Computed values

When Sr₄Ag in I4/m is calculated with DFT (PBEsol), the V/N is 42.0 Å³ per atom.

When Ti substituting for V in a sheet of VSe5 (1 in 6) is calculated with DFT (r2SCAN), the spin polarisation near the Fermi level is 31.44 %, the total spin moment per cell is 4.97 Bohr magnetons and the maximum local spin moment is 1.307 Bohr magnetons.

When a (110)-oriented slab of SrLaAgIn (roughly 8 Å in thickness, outermost In sites occupied by Al) is calculated with DFT (PBEsol), the average nearest-neighbor distance ⟨dNN⟩ is 3.197 Å, the thickness between the outermost atoms is 5.910 Å and the dNN between a substituted site and the rest of the film is 3.224 Å.

We ran MACE-MPA-0 (machine-learned potential) on Zr3Nb3Au2 in R32 and found that its V/N is 19.1 Å³ per atom.

When MgCdZn₅O₇ in R3m is calculated with DFT (PBEsol), the theoretical largest energy gap near the Fermi level is 0.435 eV and the theoretical ε(lowest unoccupied) − ε(highest occupied) is 0.435 eV.

We ran DFT (r2SCAN) on Co2Si in Pnma and found that its V/N is 10.4 Å³ per atom. In experiments on it, the volume is 10.89 Å³/atom (diffraction).

We ran DFT (r2SCAN) on a substitutional bismuth impurity at the tellurium site (next to 4 Zn) in Mg₂Zn₄Se₃Te₃ in Cm (substitution level 1/9) and found that its unit cell dimension a is 15.88 Å, its b-axis lattice constant is 4.164 Å, its lattice parameter c is 10.20 Å, its doped-site bond distance d_avg, averaged over the 4 nearest neighbours is 2.696 Å and its ΔV_atom/V_atom is 0.316 %.

We ran DFT (PBEsol) on neutral antisite zinc on the silicon sublattice in copper zinc silicon selenide in I4̄2m (supercell size: 32 atoms) and found that its theoretical largest energy gap near the Fermi level is 0.407 eV and its theoretical ε(lowest unoccupied) − ε(highest occupied) is 0.000 eV. In experiments on undoped Cu2ZnSiSe4 (wurtz-stannite, Pmn21), the band gap is 2.2 eV (indirect, E parallel to c, extrapolated to 0 K).

We ran hybrid DFT (HSE06) on Na₂CdBr₂Cl₂ in Cmmm (remark: doubtful: it includes the strain energy of another functional's geometry) and found that its mixing energy relative to Na₂CdBr₄ and Na₂CdCl₄ in the Cmmm structure is -5.908 meV atom⁻¹.

When TiNb₂Ru₃(112̄0) surface in P3̄m1 (film 8.8 angstroms in thickness) is calculated with HSEsol, the E_vac − EF is 4.65 eV.

We ran DFT (PBEsol) on SnGeSiO₆(112̄0) surface in P312 (film 7.2 angstroms in thickness) (remark: doubtful: this method may have relaxed the cell to another structure than the given one) and found that its EA is 6.19 eV.

We ran LMBJ on Ag substituting for Zn in Sr2ZnTeO6 in C2/m (1 in 4) and found that its theoretical largest energy gap near the Fermi level is 1.695 eV and its theoretical ε(lowest unoccupied) − ε(highest occupied) is 1.113 eV. Measurements on undoped Sr2ZnTeO6 (C2/m) find a band gap of 4.14 eV (powder, 298 K, diffuse reflectance).

When the neutral yttrium self-interstitial in YCuIn₅ in P4/mmm (supercell size: 28 atoms) is calculated with AM05, the mean density of states in a window of roughly ±0.4 eV centred on EF is 0.400 states/eV per atom.

When CrPtNi₆ in Fmmm is calculated with DFT (r2SCAN), the V/N is 11.6 Å³ per atom.

When Br substituting for At in Fr2LiYAt6 in I4/mmm (1 in 18) is calculated with hybrid DFT (HSE06), the theoretical largest energy gap near the Fermi level is 3.484 eV and the theoretical ε(lowest unoccupied) − ε(highest occupied) is 3.484 eV.

When Ti₃SiC(001) surface in Pnma (film 17.6 angstroms in thickness) is calculated with N12 (remark: doubtful: it includes the strain energy of another functional's geometry), the specific surface energy is 2.71 J/m2.

We ran hybrid DFT (HSE06) on a neutral C interstitial in BaPdP in P213 (24-atom cell) and found that its mean density of states in a window of roughly ±0.4 eV centred on EF is 0.354 states/eV per atom.

We ran DFT (PBEsol) on RbCdInI₅Br in P1 and found that its S-wave velocity of the polycrystalline material is 0.961 km/s and its Debye temperature from elastic constants is 91.78 K.

We ran DFT (LDA) on KZrF₅(001) surface in Immm (film 9.1 angstroms in thickness) and found that its ionization energy is 9.39 eV.

When MgYRh₄Sb₂(112̄0) surface in R3̄m (film 6.7 angstroms in thickness) is calculated with DFT (PBEsol) (remark: doubtful: this method may have relaxed the cell to another structure than the given one), the mean density of states in a window of roughly ±0.2 eV centred on EF is 0.681 states/eV per atom.

We ran DFT (PBEsol) on Mg₄Rh₂SnGe(112̄0) surface in P6̄m2 (film 11.0 angstroms in thickness) and found that its mean density of states in a window of roughly ±0.2 eV centred on EF is 0.466 states/eV per atom.

When SrSn₂Te₃(110) surface in Pmc2₁ (film 4.0 angstroms in thickness) is calculated with hybrid DFT (HSE06), the specific surface energy is 0.19 J/m2.

When PdCu₂Al in F4̄3m is calculated with vdW-DF-cx (remark: doubtful: it includes the strain energy of another functional's geometry), the E_form is -0.36 eV per atom.

We ran SCAN+rVV10 on tungsten(IV) sulfide in R3̄m and found that its mean density of states in a window of roughly ±0.4 eV centred on EF is 0.391 states/eV per atom.

We ran r2SCAN0 on Cu₄Hg₂Si₂Te₃S₅ in Pm and found that its theoretical band-gap energy is 1.62 eV.

We ran DFT (PBEsol) on the (100) surface of Ca2MgNi2 in Immm (8.3 Å film) and found that its E_vac − EF is 3.19 eV.

When the (11-20) surface of KGdS2 in R-3m (4.0 Å film) is calculated with PBEsol+SOC, the specific surface energy is 0.59 J/m2.

We ran DFT (r2SCAN) on a substitutional aluminum impurity at the silicon site in W₂Si in Fddd (substitution level 1/12) and found that its mean density of states in a window of roughly ±0.4 eV centred on EF is 0.462 states/eV per atom.

We ran vdW-DF2 on W₃FeB₃ in Cmcm and found that its mean density of states in a window of roughly ±0.4 eV centred on EF is 0.522 states/eV per atom.

When Ba3SrIr2O8 in Amm2 is calculated with DFT (r2SCAN), the V/N is 15.1 Å³ per atom.

When ScAg₂InO₄ in P3̄m1 is calculated with TM, the theoretical band-gap energy is 0.89 eV.

We ran DFT (r2SCAN) on a substitutional iodine impurity at the tellurium site in Cu₄MnTe₄ in I4̄2m (substitution level 1/16) and found that its mean density of states in a window of roughly ±0.4 eV centred on EF is 0.434 states/eV per atom, its spin polarisation near the Fermi level is 28.38 %, its total spin moment per cell is 15.1 Bohr magnetons and its maximum local spin moment is 4.202 Bohr magnetons.